beta-tin Si | SCC-DFTB (tight binding) | mean density of states in a window of roughly ±0.2 eV centred on E$_{F}$ 0.403 states/eV per atom | average electron speed at the Fermi level 10.90 10⁵ m/s | Voigt–Reuss–Hill shear modulus 82.83 GPa | VRH Young's modulus 209.2 GPa | ΔE relative to Cmcm 278.9 meV/atom | Poisson's ratio (Voigt–Reuss–Hill average) 0.263; vs experiment: Si (Fd-3m): shear modulus 63.7 GPa (300 K), Young's modulus 179 GPa (single crystal, 298 K, whisker); Si (diamond cubic, Fd-3m): Poisson's ratio 0.28 (300 K, (100) orientation)
TiPbO$_{2}$Se (P4/mmm, No. 123) | DFT-r2SCAN (remark: without LO-TO splitting) | highest phonon wavenumber at q = 0 (without LO–TO splitting) 371 cm⁻¹
19H-SiC (P3m1), +1% biaxial strain in the (10-10) plane | DFT-PBE | volume 11 Å³/atom; vs experiment: unstrained SiC (P3m1): volume 10.34 Å³/atom (diffraction)
NbScSe$_{2}$Te$_{2}$ (P$\bar{6}$m2, No. 187) | r2SCAN+D3(BJ) | crystal density 5.895 g/cc | average nearest-neighbor distance ⟨d$_{NN}$⟩ 2.741 Å | a-axis lattice constant 3.795 Å | c-axis length 12.45 Å | avg. NN distance at the Sc site (6 neighbors) 2.665 Å
AlB2-type VB2 (P6/mmm), +1.6% uniaxial strain along [1-100] | WC | mean density of states in a window of roughly ±0.2 eV centred on E$_{F}$ 0.411 states/eV per atom | average electron speed at the Fermi level 4.833 10⁵ m/s
PbSi2S (Cm), at 4.5 GPa | rev-vdW-DF2 (remark: doubtful) | mean density of states in a window of roughly ±0.4 eV centred on E$_{F}$ 0.309 states/eV per atom
WNi (P4/mmm, No. 123) | DFT-PBE | mean density of states in a window of roughly ±0.2 eV centred on E$_{F}$ 0.960 states/eV per atom
Ti$_{2}$LaNaO$_{6}$ (Amm2, No. 38), -1.2% biaxial strain parallel to (010) | SevenNet-0+D3(BJ) (machine-learned potential) | elastic strain energy 3.392 meV/atom | direction-averaged in-plane stress σ$_{ip}$ (positive for tension) -3.974 GPa
SnGeS$_{2}$Se$_{2}$ (Pm, No. 6), uniaxial ε_[001] = +2.4%, ε$_{⊥}$ = 0 | PET-OMAD-S+D3(BJ) (machine-learned potential) (remark: without LO-TO splitting) | highest phonon wavenumber at q = 0 (without LO–TO splitting) 319 cm⁻¹
GeSiO4 (C2), +1.2% uniaxial strain along [100] | DFT-PBE | theoretical energy gap 3.8 eV
MoW$_{2}$O$_{9}$ (Cmmm, No. 65) | BLYP (remark: doubtful: it includes the strain energy of another functional's geometry) | heat of formation -2.2 eV per atom
InGa2Al3N6 (P3m1) | DFT-PBEsol | heat of formation -0.9 eV per atom
Cu | DFT-PBE | mean density of states in a window of roughly ±0.2 eV centred on E$_{F}$ 0.307 states/eV per atom | average electron speed at the Fermi level 10.77 10⁵ m/s | Voigt–Reuss–Hill shear modulus 52.28 GPa | VRH Young's modulus 139.6 GPa | elastic tensor component C$_{11}$ 177.4 GPa | elastic tensor component C$_{12}$ 123.3 GPa; vs experiment: shear modulus 45 GPa (291 K), Young's modulus 130 GPa (fcc, 298 K), C11 170.2 GPa (single crystal), C12 123 GPa (fcc, single crystal, 298 K)
SnNiCuAg (F$\bar{4}$3m, No. 216) | PET-OMat-S (machine-learned potential) | volume 16 Å³/atom
InAlPAs (P3m1), -1.6% biaxial strain in the (0001) plane | WC | theoretical energy gap 0.5 eV
CoAu2Ag (C2/m), +1.6% uniaxial strain along [100], other dimensions held | EAM (force field) | elastic strain energy 2.817 meV/atom | σ (uniaxial, tension positive) 3.557 GPa
Cu3TeS3Cl (R3m), +1% biaxial strain in the (11-20) plane | SevenNet-0 (machine-learned potential) | elastic strain energy 0.713 meV/atom | direction-averaged in-plane stress σ$_{ip}$ (positive for tension) 0.589 GPa
Cd4SiS6 (Cc), +1.5% shear strain between [010] and [001] | PET-OMat-S (machine-learned potential) | elastic strain energy 0.333 meV/atom | shear stress τ 0.288 GPa
Cd$_{2}$STe (P3m1, No. 156) | PET-OMat-S (machine-learned potential) | volume 31 Å³/atom
MgGeAs2 (I-42d), on the lattice of MgSiAs2 | r2SCAN+D3(BJ) | compression modulus 78 GPa
AgNaSe (P4/nmm, No. 129), -1.5% biaxial strain parallel to (001) | MACE-MPA-0 (machine-learned potential) | elastic strain energy 1.733 meV/atom | direction-averaged in-plane stress σ$_{ip}$ (positive for tension) -0.863 GPa
NiPtIr$_{2}$Si$_{4}$ (Pm, No. 6) | SevenNet-0 (machine-learned potential) (remark: without LO-TO splitting) | highest phonon wavenumber at q = 0 (without LO–TO splitting) 367 cm⁻¹
CrTiO$_{4}$ (Pmn2$_{1}$, No. 31) | optB86b-vdW+U | net magnetic moment μ 0.3 μB per atom
Al$_{2}$O$_{3}$ (R3m, No. 160), -2.4% uniaxial strain parallel to [0001] | GLLB-SC | theoretical energy gap 7.4 eV; vs experiment: unstrained Al2O3 (phase not stated): band gap 8.8 eV (approximate)